First-principles data

Calculations on TbCrSe3 (Pnma, orthorhombic) with r2SCAN meta-GGA (remark: 4f moments left out; the magnetic order is undecided) yield a largest atom-resolved magnetic moment of 2.89 Bohr magnetons, a saturation magnetisation μ_0M_s of 0.00 T and a lowest energy among non-FM spin configurations, referenced to FM of -1 meV per magnetic atom. Calculations on CuPSe3 (P-31m, trigonal) with r2SCAN meta-GGA (remark: the magnetic order is undecided) yield a largest atom-resolved magnetic moment of 0.06 Bohr magnetons, a saturation magnetisation μ_0M_s of 0.02 T, a magnitude of the spin polarization at the Fermi level of 1 % and a lowest energy among non-FM spin configurations, referenced to FM of 0.3 meV per magnetic atom. Calculations on SrPdBi (P6_3/mmc, hexagonal) with r2SCAN meta-GGA yield a largest atom-resolved magnetic moment of 0.05 Bohr magnetons, a saturation magnetisation μ_0M_s of 0.02 T and a magnitude of the spin polarization at the Fermi level of 35 %. Calculations on Be4PN2 (Fd-3m, cubic) with r2SCAN meta-GGA (remark: the magnetic order is undecided) yield a largest atom-resolved magnetic moment of 0.10 Bohr magnetons, a saturation magnetisation μ_0M_s of 0.07 T and a magnitude of the spin polarization at the Fermi level of 38 %. With r2SCAN+U, we obtain for Na3CrF6 (Fm-3m, cubic) (remark: the magnetic order is undecided) a largest atom-resolved magnetic moment of 2.39 Bohr magnetons, a saturation magnetisation μ_0M_s of 0.27 T and a lowest energy among non-FM spin configurations, referenced to FM of 0.0 meV per magnetic atom. Calculations on TiSnTe (P4/nmm, tetragonal) with r2SCAN+rVV10 (remark: the magnetic order is undecided) yield a largest atom-resolved magnetic moment of 0.22 Bohr magnetons, a saturation magnetisation μ_0M_s of 0.03 T, a magnitude of the spin polarization at the Fermi level of 18 % and a lowest energy among non-FM spin configurations, referenced to FM of 2.7 meV per magnetic atom. Calculations on Sc3HgC (Pm-3m, cubic) with r2SCAN meta-GGA yield a largest atom-resolved magnetic moment of 0.08 Bohr magnetons, a saturation magnetisation μ_0M_s of 0.08 T, a magnitude of the spin polarization at the Fermi level of 58 % and a lowest energy among non-FM spin configurations, referenced to FM of 5 meV per magnetic atom. In the lab, Fe8N (I4/mmm) shows an ordered moment of 2.8 μB (α'', powder, for Fe, 298 K, average over Fe sites, approximate, neutron diffraction) and a saturation magnetisation of 2.3 T (α'', 4.2 K). With r2SCAN meta-GGA, we obtain for alpha″-Fe8N a largest atom-resolved magnetic moment of 3.02 Bohr magnetons, a saturation magnetisation μ_0M_s of 2.43 T, a magnitude of the spin polarization at the Fermi level of 39 % and a lowest energy among non-FM spin configurations, referenced to FM of 143 meV per magnetic atom. With r2SCAN meta-GGA, we obtain for Y3Pt (Pnma) a largest atom-resolved magnetic moment of 0.06 Bohr magnetons, a saturation magnetisation μ_0M_s of 0.06 T, a magnitude of the spin polarization at the Fermi level of 15 % and a lowest energy among non-FM spin configurations, referenced to FM of 8 meV per magnetic atom. Calculations on ThMn2Ga3 (P6/mmm) with r2SCAN meta-GGA yield a largest atom-resolved magnetic moment of 3.43 Bohr magnetons, a saturation magnetisation μ_0M_s of 0.72 T, a magnitude of the spin polarization at the Fermi level of 51 % and a lowest energy among non-FM spin configurations, referenced to FM of 32.3 meV per magnetic atom. With r2SCAN meta-GGA, we obtain for Ti6CuAl (Pm-3, cubic) a largest atom-resolved magnetic moment of 0.07 Bohr magnetons, a saturation magnetisation μ_0M_s of 0.06 T, a magnitude of the spin polarization at the Fermi level of 17 % and a lowest energy among non-FM spin configurations, referenced to FM of 2 meV per magnetic atom. When CoF3 (R-3c) is measured, the ordered moment is 4.4 μB (for Co, 4.2 K). Calculations on CoF3 (C2/c) with r2SCAN+U yield a largest atom-resolved magnetic moment of 3.11 Bohr magnetons, a saturation magnetisation μ_0M_s of 0.00 T and a lowest energy among non-FM spin configurations, referenced to FM of -130 meV per magnetic atom. With rev-vdW-DF2, we obtain for Zr2Te3Br (R3m, rhombohedral) (remark: the magnetic order is undecided) a largest atom-resolved magnetic moment of 0.33 Bohr magnetons, a saturation magnetisation μ_0M_s of 0.04 T, a magnitude of the spin polarization at the Fermi level of 27 % and a lowest energy among non-FM spin configurations, referenced to FM of 0.0 meV per magnetic atom. Calculations on K3BaMgSi (P-3m1, trigonal) with r2SCAN meta-GGA (remark: the magnetic order is undecided) yield a largest atom-resolved magnetic moment of 0.08 Bohr magnetons, a saturation magnetisation μ_0M_s of 0.00 T, a magnitude of the spin polarization at the Fermi level of 0.0 % and a lowest energy among non-FM spin configurations, referenced to FM of 4 meV per magnetic atom. Calculations on Li10Ni2Mn3O15 (C2/m, monoclinic) with r2SCAN+U (remark: the magnetic order is undecided) yield a largest atom-resolved magnetic moment of 2.60 Bohr magnetons and a saturation magnetisation μ_0M_s of 0.43 T. With r2SCAN meta-GGA, we obtain for Sr2CoO3 (C2/m) (remark: the magnetic order is undecided) a largest atom-resolved magnetic moment of 2.35 Bohr magnetons, a saturation magnetisation μ_0M_s of 0.27 T and a lowest energy among non-FM spin configurations, referenced to FM of 0.6 meV per magnetic atom. With r2SCAN+U, we obtain for CuNiV2O6 (P1, triclinic) a largest atom-resolved magnetic moment of 1.65 Bohr magnetons, a saturation magnetisation μ_0M_s of 0.12 T and a lowest energy among non-FM spin configurations, referenced to FM of -17 meV per magnetic atom. Calculations on CaHfMnH6 (F-43m) with r2SCAN meta-GGA yield a largest atom-resolved magnetic moment of 0.38 Bohr magnetons, a saturation magnetisation μ_0M_s of 0.13 T, a magnitude of the spin polarization at the Fermi level of 65 % and a lowest energy among non-FM spin configurations, referenced to FM of 53.3 meV per magnetic atom. As measured, Ru2FeSn (Fm-3m) has an ordered moment of 3.16 μB (for Fe, at 15 K, by neutron diffraction, on a powder) and a saturation moment per atom of 0.825 μB (Heusler, 77 K, in a field of 7 kOe). With r2SCAN meta-GGA, we obtain for Ru2FeSn (Fm-3m, cubic) a largest atom-resolved magnetic moment of 3.35 Bohr magnetons, a saturation magnetisation μ_0M_s of 0.86 T, a magnitude of the spin polarization at the Fermi level of 8 % and a lowest energy among non-FM spin configurations, referenced to FM of 45 meV per magnetic atom. With r2SCAN+D4, we obtain for VO(OH) (Pc, monoclinic) a largest atom-resolved magnetic moment of 1.53 Bohr magnetons, a saturation magnetisation μ_0M_s of 0.71 T and a lowest energy among non-FM spin configurations, referenced to FM of 12 meV per magnetic atom. Experiment gives CrVO4 (Cmcm) an ordered moment of 2.1 μB (powder, for Cr, 4.2 K, low-resolution neutron diffraction). With r2SCAN meta-GGA, we obtain for CrVO4 (Cmmm) a largest atom-resolved magnetic moment of 2.08 Bohr magnetons, a saturation magnetisation μ_0M_s of 0.61 T and a magnitude of the spin polarization at the Fermi level of 100 %. With r2SCAN meta-GGA, we obtain for Li2MgBi (F-43m) (remark: the magnetic order is undecided) a largest atom-resolved magnetic moment of 0.19 Bohr magnetons, a saturation magnetisation μ_0M_s of 0.10 T, a magnitude of the spin polarization at the Fermi level of 14 % and a lowest energy among non-FM spin configurations, referenced to FM of 15 meV per magnetic atom. Calculations on NpRh3 (Pm-3m, cubic) with r2SCAN meta-GGA yield a largest atom-resolved magnetic moment of 2.74 Bohr magnetons, a saturation magnetisation μ_0M_s of 0.00 T, a magnitude of the spin polarization at the Fermi level of 0.0 % and a lowest energy among non-FM spin configurations, referenced to FM of -174 meV per magnetic atom. Calculations on CuTi2Se4 (C2/m, monoclinic) with r2SCAN+rVV10 (remark: the magnetic order is undecided) yield a largest atom-resolved magnetic moment of 0.32 Bohr magnetons, a saturation magnetisation μ_0M_s of 0.06 T, a magnitude of the spin polarization at the Fermi level of 56 % and a lowest energy among non-FM spin configurations, referenced to FM of 0.0 meV per magnetic atom.